* Ta6BSi2 [P-62m, hexagonal]: DFT-PBEsol (remark: doubtful: it includes the strain energy of another functional's geometry) ΔEf -0.5 eV atom⁻¹
* MoZrN2 [P-6m2, hexagonal]: DFT-PBE ΔEf -0.9 eV atom⁻¹
* MnCrO4 [P2_1/m, monoclinic], [001] axis strained uniaxially by -0.8%: DFT-PBEsol largest atomic spin magnetic moment 2.799 μB, strain energy 0.196 meV atom⁻¹, uniaxial stress (tension positive) -0.821 GPa
* Mo2HfN3 [P6_3/mmc, hexagonal]: DFT-r2SCAN density of states within about 0.4 eV of the Fermi energy 0.329 states/eV per atom
* orthorhombic perovskite rubidium niobate, under biaxial strain of +2% in the (001) plane: PET-MAD-S 1.6 (machine-learned potential) strain energy 9.112 meV atom⁻¹, ⟨σ∥⟩ (tension positive) 5.076 GPa
* orthorhombic zinc silicon nitride [Pna2_1, orthorhombic], [100] axis strained uniaxially by +0.75%: DFT-PBE electron effective mass m* 0.37 mₑ
* NiNa3K3O4 [P6_3mc, hexagonal]: PBE+U ΔEf -1.3 eV atom⁻¹
* InCuAg [P3m1, trigonal]: DFT-PBE ΔEf 0.1 eV atom⁻¹
* Sr2HfSnO6 [P4/mmm]: DFT-r2SCAN calculated minimum direct energy gap 4.138 eV
* NbBiSn2O6 [Pmm2, orthorhombic], constrained to the Pb2BiNbO6 lattice: rVV10 average distance from each atom to its closest neighbor 2.078 Å, Sn-site bond length averaged over the 6 nearest neighbours 2.584 Å
* CoZnTe2 [Pmmm, orthorhombic]: DFT-PBE (remark: doubtful) density of states within about 0.4 eV of the Fermi energy 0.942 states/eV per atom
* AlN (aluminium nitride): PBE+D3(BJ) volume per atom 10 Å^3/atom; vs observed: volume 10.43 Å³/atom (diffraction)
* Zr3HfO8 [Amm2, orthorhombic], under biaxial strain of -1% in the (001) plane: DFT-r2SCAN calculated minimum direct energy gap 4.843 eV
* Ce2ZrSe6 [P-3m1]: DFT-PBEsol min. optical phonon freq. at Γ (imag. as negative) 29.54 cm^-1
* AlGaB4N6 [Pm], -2% biaxial strain in the (001) plane: DFT-r2SCAN calculated band-gap energy 3.0 eV
* delta-caesium lead iodide [Pnma, orthorhombic], shear strain of +1.2% between the [001] and [010] directions: DFT-PBEsol average distance from each atom to its closest neighbor 3.290 Å, shortest center-to-vertex distance in the I coordination polyhedron 3.079 Å, distance from iodine to the furthest atom in its first coordination sphere 3.337 Å
* AgHF2 [R-3m]: RPBE VRH shear modulus G 2.58 GPa, modulus of elasticity (Hill average) 7.52 GPa, elastic stiffness c11 33.39 GPa, elastic stiffness c12 26.14 GPa, elastic stiffness c13 24.36 GPa
* In2O3 (indium sesquioxide) [R-3, rhombohedral], shear strain of +3.6% between the [0001] and [11-20] directions: BLYP+D3(BJ) (remark: doubtful) hole conductivity effective mass (directional harmonic mean) 2.362 mₑ
* gamma-TaNO: DFT-PBEsol calculated minimum direct energy gap 2.405 eV; vs observed: smallest direct gap 2.59 eV (powder, optical)
* AlIn2Sb3 [P-3m1, trigonal]: DFT-r2SCAN density of states within about 0.2 eV of the Fermi energy 0.538 states/eV per atom
* VNb4Si [P4/mcc, tetragonal]: DFT-PBEsol density of states within about 0.4 eV of the Fermi energy 1.127 states/eV per atom
* TaZrSi2 [Pmc2_1, orthorhombic]: DFT-PBE ΔEf -0.7 eV atom⁻¹
* BiCs2SbO4 [C2, monoclinic]: DFT-PBEsol electron effective mass m* 0.83 mₑ
* Sr2ScNbO6 [Pmm2]: DFT-PBE calculated density 4.948 g/cm³, average distance from each atom to its closest neighbor 2.111 Å, a 4.066 Å, unit cell dimension b 8.166 Å, c 4.135 Å, Sc-site bond length averaged over the 5 nearest neighbours 2.072 Å